Calculated properties

crystal	symmetry	experimental value	method	atomic volume [Å³/atom]
BiBr2F	Immm	-	r2SCAN+D4	30
Ti6PtAu intermetallic	Pm-3	-	r²SCAN	16
copper indium aluminum sulfide Cu2InAlS4	I-4	-	r2SCAN+rVV10	20
titanium tantalum carbide Ti5TaC3	C2/m	-	r²SCAN	13
zirconium selenide Zr5Se	C2/m	-	r²SCAN	22
α-Ta2C	P-3m1	volume = 13.77 Å³/atom (293 K, diffraction)	rev-vdW-DF2	14
sphalerite-type CdSe	-	CdSe (P63mc): volume = 28.05 Å³/atom (diffraction)	HSE	29
magnesium cadmium sulfide MgCd3S4	P-43m	-	HSE06+D3	24
Ag16Cd7Ge8NbTe8Se24	Cm	-	r2SCAN+rVV10	27
MgTi3Ni4	R-3m	-	r²SCAN	13
palladium bismuth telluride Pd3Bi2Te2	C2/m	-	r²SCAN	24
molybdenum selenide MoSe	P63/m	-	r²SCAN	24
scandium hafnium nitride ScHf2N2	Immm	-	r²SCAN	14
Si3TeS2	P3m1	-	rev-vdW-DF2	20
WMo3 intermetallic	Fm-3m	-	r²SCAN	16
PbNb2O6	Pnma	PbNb2O6 (R3m): volume = 13.62 Å³/atom (diffraction)	r²SCAN	13
titanium carbide Ti6C5	C2/m	-	r²SCAN	11
HfSiO4	I41/amd	volume = 10.73 Å³/atom (diffraction)	SCAN	11
lanthanum bismuth selenide LaBiSe	P4/nmm	-	r2SCAN+rVV10	29
lead molybdenum selenide Pb31MoSe32	I4/mmm	-	r2SCAN+rVV10	29
PbHfO3	I4/m	PbHfO3 (Pbam): volume = 14.10 Å³/atom (100 K, diffraction)	r²SCAN	17
yavapaiite-type BaHf(PO4)2	-	-	r2SCAN+rVV10	15
Zn15Be16SnTe32	I-4m2	-	HSE	26
silver hafnium titanium oxide AgHf8Ti15O48	Cm	-	r²SCAN	12